Computed values

formula, theory, formation energy [eV atom⁻¹], measured
Heusler FeCo2Ge, OFR2, -0.2, "formation enthalpy -46.39 kJ/mol, or -0.1202 eV/atom (powder, 298 K, high-temperature direct synthesis calorimetry)"